{"compound": "tetragonal calcium copper oxychloride (Ca₂CuO₂Cl₂)", "space_group": "#139", "method": "r2SCAN linear response, Monte Carlo", "AFM transition temperature T_N from linear-response J_ij [K]": 241, "expt.": "Néel temperature 247 K (by neutron diffraction, on a single crystal)"}